r2SCAN gives orthorhombic perovskite strontium zirconium oxide [No. 62] a formation energy of -3.6 eV/atom. When it is measured, the formation enthalpy is -422.6 kcal/mol (298 K). vdW-DF3-opt2 gives L21 Pd2ZrAl an a-axis lattice constant of 6.419 angstrom. Measurements on it find a = 6.406 Å (polycrystal, powder XRD). HSE06 predicts that D022 tantalum trialuminide has a formation energy of -0.4 eV/atom. Experiment gives it a formation enthalpy of -26.1 kcal/mol (298 K). PBE gives CsCl-type TmAu [No. 221] an a-axis lattice constant of 3.552 angstrom. Measurements on it find a = 3.516 Å (diffraction). HSE06, changed by as much as spin-orbit coupling changes the semilocal one gives chalcopyrite silver indium telluride (on the r2SCAN+rVV10 structure) a calculated bandgap of 0.8 eV. When AgInTe2 (I-42d) is measured, the band gap is 1.04 eV. HSE06+D3 predicts that spinel tricobalt tetraoxide (remark: D3 may have made this false) has an a-axis lattice constant of 8.008 angstrom. Experimentally, it has a = 8.11 Å (spinel). PBEsol predicts that Mn3Ta2O8 [No. 88] has an a-axis lattice constant of 11.164 angstrom and a unit-cell edge length c of 9.743 angstrom. Measurements on Mn3Ta2O8 (I41/a) find a = 11.213, c = 9.772 Å (100 K, diffraction). r2SCAN gives SrMn2As2 [P-3m1] a spin magnetic moment of Mn of 4.07 μ_B. Experiment gives it an ordered moment of 3.6 μB (for Mn, give or take 0.2, at 5 K, by neutron diffraction, on a single crystal).